Calculated properties

Task: estimate the revPBE result for Hf3NbN4 (Cmmm).
Answer: electronic density of states near the Fermi level (within about 0.2 eV) 0.361 states/eV per atom

Task: estimate the DFT (PBEsol) result for HfGe3O8 (Amm2) (cell parameters taken from HfZr3O8).
Answer: average distance from each atom to its closest neighbor 1.925 Å and Ge-site bond length averaged over the 4 nearest neighbours 1.941 Å

Q: What does r2SCAN meta-GGA give for Ge3SiO8 (P2/m)?
A: The Ge-site bond length averaged over the 6 nearest neighbours is 1.883 Å.

Q: What does DFT (PBEsol) give for Cs2LiInCl6 (P4/mmm) ((001)-plane biaxial strain: -0.8%)?
A: The (001) out-of-plane strain is 0.719 %.

Q: What does DFT (PBEsol) give for Sr4Al2TaNbO12 (I4/mmm) (remark: doubtful)?
A: The electron band mass is 0.41 mₑ.

Q: What does DFT-LDA give for Ti2S3O (Amm2) (-1.6% uniaxial strain along [010])?
A: The atomic volume is 15.6 Å³ per atom.

Q: What does DFT (PBEsol) give for PdF2 (P42/mnm) (cell parameters taken from CoF2)?
A: The lowest ω_opt(Γ) (< 0 if imaginary) is -149.7 1/cm.

Task: estimate the MACE-MPA-0 (machine-learned potential) result for CuMnSb (I-4m2).
Answer: atomic volume 19.0 Å³ per atom

Task: estimate the DFT (PBE) result for Sr2PbTiO6 (P4mm) (remark: doubtful: the result may have an error that comes from the set-up or the analysis).
Answer: maximum first-shell Sr–neighbour separation r_max 2.852 Å

Task: estimate the DFT (PBEsol) result for WSiC2 (P-4m2).
Answer: lattice parameter a 3.138 Å, cell parameter along the c axis 4.757 Å, crystal density 8.367 g/cm3 and average distance from each atom to its closest neighbor 1.940 Å

Task: estimate the r2SCAN meta-GGA result for 4H-ZnS (P63mc) (starting from the P63mc structure).
Answer: atomic volume 19.6 Å³ per atom
In the lab, it shows a volume of 19.81 Å³/atom (4-layer polytype, diffraction).

Task: estimate the B3LYP result for CaCl2-type CaBr2 (Pnnm) ((100)-plane biaxial strain: -1.2%).
Answer: calculated band gap 6.24 eV

Task: estimate the DFT-LDA result for ZrPCl (P3m1) ((0001)-plane biaxial strain: -1.2%).
Answer: atomic volume 21.6 Å³ per atom

Task: estimate the rev-vdW-DF2 result for SnPbO2 (Cmc21) ((001)-plane biaxial strain: +1.5%).
Answer: lattice parameter a 4.866 Å, b-axis lattice constant 5.218 Å, cell parameter along the c axis 11.69 Å, crystal density 8.010 g/cm3, average distance from each atom to its closest neighbor 2.169 Å and minimum first-shell distance around Pb 2.295 Å

Task: estimate the MACE-MPA-0 (machine-learned potential) result for HgMn2SSe2 (Imm2).
Answer: ΔE_f -0.36 eV atom⁻¹

Q: What does revPBE give for hexagonal Sb2Te ((0001)-plane biaxial strain: -0.5%)?
A: The calculated band gap is 0.00 eV.

Task: estimate the DFT-LDA result for matlockite PbFCl (P4/nmm).
Answer: Voigt–Reuss–Hill shear modulus 23.88 GPa, Hill Young's modulus E_H 64.12 GPa, C11 99.32 GPa, C12 54.39 GPa and C13 54.49 GPa

Task: estimate the PBE+D3(BJ) result for BiVSe4 (P21/m) (started as P21).
Answer: calculated band gap 0.55 eV

Task: estimate the DFT (PBE) result for marcasite-type RuSb2 (Pnnm).
Answer: incompressibility 116 GPa

Q: What does DFT-LDA give for HfTi2VO8 (P2) (+2% strain applied along the [010] axis)?
A: The net spin moment is 0.08 Bohr magnetons per atom.

Task: estimate the r2SCAN+D4 result for KMgSb (P4/nmm) (-4.5% biaxial strain in the (110) plane, other dimensions held).
Answer: electron band mass 0.29 mₑ

Task: estimate the AM05 result for LaIrSi3 (I4mm) (-0.75% biaxial strain in the (110) plane).
Answer: atomic volume 17.5 Å³ per atom
Experimentally, unstrained LaIrSi3 (I4mm) has a volume of 18.04 Å³/atom (diffraction).

Task: estimate the HSE06@PBE result for HfSSe (P2/m).
Answer: calculated band gap 1.17 eV

Task: estimate the DFT-LDA result for Ti2Ag (I4/mmm) (-1.5% uniaxial strain along [110]).
Answer: electronic density of states near the Fermi level (within about 0.2 eV) 0.776 states/eV per atom, Fermi-surface average of v_F 3.197 10⁵ m/s, energy relative to the unstrained structure 0.890 meV per atom and applied uniaxial stress (σ > 0 for tension) -0.937 GPa

Q: What does WC give for Y6AlC2Pb (P4/mmm) ((001)-plane biaxial strain: -3%)?
A: The atomic volume is 21.6 Å³ per atom.

Task: estimate the DFT (PBE) result for CdSiN2 (R3m) (on the lattice of ZnSiN2) (remark: without LO-TO splitting).
Answer: highest Γ-point phonon frequency 1197 1/cm

Task: estimate the DFT (PBEsol) result for TlSe-type KInS2.
Answer: C13 8.10 GPa, C33 96.90 GPa, C44 10.15 GPa, ν_H 0.256, aggregate compressional wave velocity V_P 3.577 km s⁻¹ and transverse elastic wave velocity in the polycrystal 2.048 km s⁻¹

Task: estimate the DFT (PBEsol) result for Cd3In2GeO8 (Cm) ((001)-plane biaxial strain: -1%).
Answer: atomic volume 13.4 Å³ per atom

Q: What does DFT (PBE) give for L12 PdCu3?
A: The lowest ω_opt(Γ) (< 0 if imaginary) is 142.8 1/cm.

Q: What does DFT (PBE) give for Fe4Co3Ni (Cmmm) (under uniaxial strain of +1.5% in the [010] direction, other dimensions fixed)?
A: The net spin moment is 2.13 Bohr magnetons per atom.

Task: estimate the DFT (PBEsol) result for ZrTi7N4 (Cm) ((001)-plane biaxial strain: +2%).
Answer: atomic volume 12.8 Å³ per atom

Q: What does SevenNet-l3i5 (machine-learned potential) give for BiRuO3 (R3c) (+1.5% strain applied along the [0001] axis)?
A: The atomic volume is 12.9 Å³ per atom.